crystal & symmetry & case & experiment & theory & remark & ionization energy [eV] \\
\hline
Ga6Te2Se3S & - & sheet & - & PBEsol & - & 5.66 \\
Te$_2$GeO$_6$ & P2$_1$/c, monoclinic & (010) surface, t$_{film}$ = 6.9 Å & - & r2SCAN & - & 6.89 \\
zinc-blende gallium antimonide & - & (110) surface, t$_{film}$ = 12.8 Å & ionisation energy 4.79 eV (single crystal, (110) face, 1x1 surface) & LDA & - & 4.65 \\
ordered InSe$_{0.5}$S$_{0.5}$ & C2/m, monoclinic & atomically thin sheet, 2L & - & PBE+D3(BJ) & - & 5.61 \\
Ga3AlN4 & P3m1 & (11-20) surface, 4.7 Å film & - & HSE06@PBE & - & 6.38 \\
beta-germanium nitride & P6$_3$/m, hexagonal & (0001) surface, t$_{film}$ = 7.8 Å & - & HSE06@PBE & - & 6.80 \\
ordered SnS$_{1.5}$Se$_{0.5}$ & P2$_1$/m, monoclinic & atomically thin sheet, 1-layer & - & HSE06@PBE & - & 6.76 \\
ordered Hf$_{0.5}$Zr$_{0.5}$S$_2$ & I$\bar{4}$m2, tetragonal & (100) surface, t$_{film}$ = 5.1 Å & - & PBE & - & 6.27 \\
gallium(II) sulfide (GaS) & R$\bar{3}$m, rhombohedral & atomically thin sheet, 3L & GaS (P63/mmc): ionisation energy 6.5 eV (ultraviolet photoemission in ultrahigh vacuum) & PBE0@PBE & - & 6.61 \\
alpha-Sn & Fd-3m & (110) surface, 4.6 Å film, hydrogen-capped & - & PBEsol & - & 4.89 \\
wurtzite ZnO & P63mc & (10-10) surface, 8.4 Å film & ionisation energy 7.82 eV ((10-10) face) & PBE+D4 & - & 5.85 \\
Ge$_5$SiAsP$_5$ & Cm, monoclinic & atomically thin sheet, 3L & - & PBE+D3(BJ) & doubtful & 4.97 \\